First-principles data

B-Ta2O5 in C2/c, +2.25% uniaxial strain along [100] by TM => calculated min. direct gap 3.297 eV [experiment: unstrained Ta2O5 (Amm2): band gap 4.0 eV (powder, diffuse reflectance)]
C<sub>10</sub>H<sub>8</sub>I<sub>2</sub>N<sub>2</sub>Pt in C2/c, monoclinic, at 6 GPa by HSE06+D3(BJ) => calculated min. direct gap 2.158 eV